Calculated properties

Calculations on Cl2 K3 N4 Na1 (Cm) with AM05 yield a calculated electronic band gap of 0.00 eV.

Calculations on Rh2 Sc3 Zn1 (P4/mmm) with DFT-HSE06 yield a density of states within about 0.2 eV of the Fermi energy of 0.328 states/eV per atom, a G$_{VRH}$ of 59.20 GPa, a Hill Young's modulus E$_H$ of 151.7 GPa, a single-crystal elastic constant C11 of 204.4 GPa, a single-crystal elastic constant C12 of 85.83 GPa and a single-crystal elastic constant C13 of 77.97 GPa.

Calculations on anti-K2NiF4-type Ca$_4$Sb$_2$O with rev-vdW-DF2 yield an atomic volume of 25.2 Å^3/atom. In experiments on it, the volume is 25.53 Å³/atom (diffraction).

Calculations on C1 Ge4 (R3m) ((0001)-plane biaxial strain: +3%, cell clamped out of plane) with DFT-r2SCAN (remark: without LO-TO splitting) yield a highest-frequency Γ mode without LO–TO splitting of 620 cm-1.

With DFT-PBEsol, we obtain for indium nitride an atomic volume of 15.5 Å^3/atom. As measured, it has a volume of 15.39 Å³/atom (diffraction).

Calculations on Ba1 Ga1 Si1 Sr1 Zn2 (P3m1) with PET-MAD-S 1.6 (machine-learned potential) yield an enthalpy of formation of -0.45 eV atom⁻¹.

Calculations on As1 Ga4 P3 (Amm2) with optB86b-vdW yield a calculated electronic band gap of 1.18 eV. Experimentally, GaP0.75As0.25 (alloy, F-43m) has a band gap of 2.12 eV (300 K, indirect, single-crystal epitaxial film, optical measurement).

Calculations on CoCN2 (P63/mmc) (-3% biaxial strain in the (0001) plane, other dimensions held) with PET-OMAD-S (machine-learned potential) yield an E(ε) − E(0) of 15.05 meV/atom and a direction-averaged in-plane stress σ$_{ip}$ (positive for tension) of -10.02 GPa.

Calculations on Ga4 N1 P3 (P3m1) with DFT-r2SCAN yield a ρ of 4.458 g/cc, an average nearest-neighbor distance of 2.203 Å, a cell length a of 3.696 Å, a cell parameter along the c axis of 12.14 Å and a Ga-site bond distance averaged over the first neighbor shell of 2.262 Å.

With DFT (LDA), we obtain for K2LaYTe4 (P2/m) an atomic volume of 34.3 Å^3/atom.

Calculations on Al1 As3 Ga2 (P3m1) (+3.6% equibiaxial strain in (0001)) with DFT-PBEsol yield an atomic volume of 24.0 Å^3/atom.

With PBE0, we obtain for As5 B1 Ga4 (R3m) (uniaxial strain ε = +1% along [11$\bar{2}$0]) a calculated minimum direct band gap of 1.234 eV, an E(ε) − E(0) of 0.863 meV/atom and a uniaxial stress (tension positive) of 1.314 GPa.